At the HSE level, Al4RbK3As4O2 in P1, triclinic shows an atomic volume of 23.2 Å3/atom.
According to r²SCAN, Cu2Ag7 in C2/m, monoclinic has an atomic volume of 16.0 Å3/atom.
According to r²SCAN, CoRuWSi3 in Pmm2, orthorhombic has an atomic volume of 14.6 Å3/atom.
At the r²SCAN level, Ni2Ti3 in P4/mmm, tetragonal shows an atomic volume of 14.1 Å3/atom.
At the GGA-PBEsol level, MgAs4 in P21/c shows an atomic volume of 23.0 Å3/atom. When MgAs4 (P41212) is measured, the volume is 22.91 Å³/atom (diffraction).
At the EAM (force field) level, AlPt3 in P4/mbm, tetragonal (remark: doubtful) shows an atomic volume of 15.0 Å3/atom.
At the GGA-PBEsol level, ZrSnS4 in P21 shows an atomic volume of 21.4 Å3/atom.
At the DFT-LDA level, tetragonal tin monoxide shows an atomic volume of 16.7 Å3/atom. Experimentally, SnO (P4/nmm) has a volume of 17.46 Å³/atom (diffraction).